Simulation summary

C15 Co₂Nb (Fd-3m), -2% biaxial strain in the (001) plane
functional: GGA-PBEsol
DOS within ~0.2 eV of EF: 1.607 states/eV per atom

WC-type MoP
functional: GGA-PBE
C13: 151.4 GPa
C33: 479.8 GPa
C44: 168.2 GPa

LaOBiS2, sheet, -0.8% biaxial strain in its plane
functional: GGA-PBE
total energy per atom referenced to zero strain: 1.673 meV/atom
mean normal membrane stress (tension positive): -1.850 N/m

Zr2TiVSi4 (Pmm2)
functional: r²SCAN
a: 3.618 angstrom
b lattice parameter: 7.427 angstrom
cell length c: 4.838 angstrom
ρ: 5.027 g/cm^3
mean NN distance: 2.569 angstrom

tetragonal MoWO₆ (P4cc), -0.75% uniaxial strain along [001]
functional: AM05
remark: doubtful
hole eff. mass (directional harmonic avg.): 1.731 m0

InGaBAs3 (P3m1)
functional: RPBE
average volume per atom: 23.5 A^3/atom

tetragonal SnMg₂SiN₄ (I-4), +3% biaxial strain in the (100) plane
functional: GGA-PBEsol
electron effective mass m*: 0.24 m0

hexagonal YCs₂AsSe (P-6m2)
functional: GGA-PBEsol
a: 4.728 angstrom
cell length c: 11.01 angstrom
ρ: 3.963 g/cm^3
mean NN distance: 3.112 angstrom
distance from arsenic to the closest atom in its first coordination shell: 2.730 angstrom
longest As bond length in the first coordination shell: 2.730 angstrom

monoclinic Ni₂GeSi (P2₁/m)
functional: GGA-PBE
average volume per atom: 13.0 A^3/atom

BeCl2 (P-3m1), -1.6% uniaxial strain along [1-100]
functional: HSE06@PBE
computed energy band gap: 7.06 eV

rocksalt ScN (Fm-3m), +2% biaxial strain in the (001) plane
functional: GGA-PBE
ρ: 4.124 g/cm^3
mean NN distance: 2.236 angstrom
distance from nitrogen to the closest atom in its first coordination shell: 2.236 angstrom
longest N bond length in the first coordination shell: 2.304 angstrom
out-of-plane strain normal to (001): -1.036 %
experiment: unstrained ScN (cubic, Fm-3m): density = 4.21 g/cm³ (theoretical density)

orthorhombic AlGaSb₂ (Pmc2₁)
functional: r²SCAN
a: 4.342 angstrom
b lattice parameter: 7.516 angstrom
cell length c: 7.161 angstrom
ρ: 4.836 g/cm^3
mean NN distance: 2.660 angstrom

monoclinic SnSSe (Cm), Cm order with 50% unlike pairs
functional: PBE+D3(BJ)
a: 24.50 angstrom
b lattice parameter: 3.759 angstrom
cell length c: 6.495 angstrom
ρ: 5.287 g/cm^3
mean NN distance: 2.636 angstrom
conventional unit-cell parameter β: 105.2 degrees

trigonal GaCu₄Co₃ (P3m1)
functional: SevenNet-0 (machine-learned potential)
remark: without LO-TO splitting
highest phonon wavenumber at q = 0 (without LO–TO splitting): 255 cm-1

rhombohedral AgLiCl₂ (R-3m)
functional: GGA-PBE
hole eff. mass (directional harmonic avg.): 0.986 m0

Hf₃Se₅S, 2D slab, +0.8% biaxial strain in its plane
functional: HSE06@PBE
computed direct band gap: 2.488 eV

B2 PdSc
functional: MACE-MPA-0 (machine-learned potential)
average volume per atom: 18.2 A^3/atom
experiment: volume = 17.69 Å³/atom (diffraction)

CuBiSeCl2 (Cmcm), +2.4% biaxial strain in the (001) plane
functional: HSEsol
computed energy band gap: 1.63 eV
experiment: unstrained CuBiSeCl2 (Pnma): band gap = 1.33 eV (powder, 300 K, diffuse reflectance)

tetragonal AlInO₃ (I4/mcm)
functional: MACE-MPA-0 (machine-learned potential)
lowest optical phonon frequency at Γ (imaginary shown as negative): -274.3 cm-1

orthorhombic WTiO₅ (Pmn2₁)
functional: RPBE
ΔHf: -2.37 eV atom⁻¹

MoWS₄, 2D slab, +0.75% biaxial strain in its plane
functional: PET-MAD-S 1.6 (machine-learned potential)
total energy per atom referenced to zero strain: 1.940 meV/atom
mean normal membrane stress (tension positive): 1.390 N/m

InP, +1.5% uniaxial strain along [110]
functional: DFT-LDA
electron effective mass m*: 0.04 m0
experiment: unstrained InP (cubic, F-43m): electron mass = 0.08 m_e

monoclinic Zn₂As₂O₇ (C2/m), -2% biaxial strain in the (010) plane
functional: r²SCAN
electron effective mass m*: 0.31 m0

W2Mo2Se7Te (P3m1), +3% biaxial strain in the (0001) plane, other dimensions held
functional: PBE+D3(BJ)
mean NN distance: 2.571 angstrom
distance from tungsten to the closest atom in its first coordination shell: 2.562 angstrom
longest W bond length in the first coordination shell: 2.563 angstrom

monoclinic PdPt₃Ge₂Si₂ (Pm), at 4 GPa
functional: r²SCAN
computed energy band gap: 0.00 eV

triclinic GeSnSi₄N₈ (P1)
functional: SevenNet-l3i5 (machine-learned potential)
remark: without LO-TO splitting
highest phonon wavenumber at q = 0 (without LO–TO splitting): 951 cm-1

beta-quartz SiO₂, +1% biaxial strain in the (11-20) plane
functional: HSE
computed direct band gap: 7.679 eV
experiment: unstrained SiO2 (P42/mnm): optical gap = 8.75 eV (single crystal, 290 K, optical absorption threshold)

tetragonal AlGaSc₂N₄ (P4/mmm)
functional: GGA-PBEsol
polycrystalline shear modulus in the Voigt-Reuss-Hill approximation: 159.0 GPa
Young's modulus (Voigt–Reuss–Hill average): 383.6 GPa
C11: 461.3 GPa
C12: 66.82 GPa
C13: 131.7 GPa

tetragonal FeMnLi₂O₄ (I-4m2)
functional: GGA-PBE
a: 4.075 angstrom
cell length c: 8.627 angstrom
ρ: 4.373 g/cm^3
mean NN distance: 2.004 angstrom
distance from lithium to the closest atom in its first coordination shell: 2.039 angstrom
longest Li bond length in the first coordination shell: 2.233 angstrom

tetragonal Hf₂CaSr₂O₇ (I4mm)
functional: PET-MAD-S 1.6 (machine-learned potential)
average volume per atom: 14.4 A^3/atom

cubic SnSiO₄ (F-43m)
functional: LAK
lowest optical phonon frequency at Γ (imaginary shown as negative): -109.6 cm-1

CsMo2O6 (Fd-3m)
functional: DFT-LDA
remark: doubtful: it includes the strain energy of another functional's geometry
ΔHf: -2.43 eV atom⁻¹